Simulation summary

We ran evGW0@PBEsol on wurtzite indium phosphide (-1.5% biaxial strain parallel to (101̄0)) and found that its calculated VBM–CBM gap is 1.34 eV. In experiments on InP (P63mc), the band gap is 1.42 eV (nanostructure, 300 K, photoluminescence).